NiCN2 (P63/mmc): theory against experiment

### Highest zone-center phonon (calculated without LO-TO splitting)
| source | value | notes |
|---|---|---|
| r²SCAN | 2141 cm⁻¹ | calculated |
| lab | 2040 cm⁻¹ | powder, infrared absorption in KBr |